{"formula": "NdAg2In", "sg": "Fm-3m", "xc": "DFT-r2SCAN", "volume [Å³/atom]": 22.2, "lab value": "volume = 21.84 Å³/atom (diffraction)"}
{"formula": "Hf6MoIn5", "sg": "Cmmm", "xc": "DFT-r2SCAN", "states at the Fermi level per eV per atom of its element (Hf 5d)": 0.84, "states at the Fermi level per eV per atom of its element (Mo 4d)": 0.71, "states at the Fermi level per eV per atom of its element (In 5s)": 0.012, "states at the Fermi level per eV per atom of its element (In 5p)": 0.21}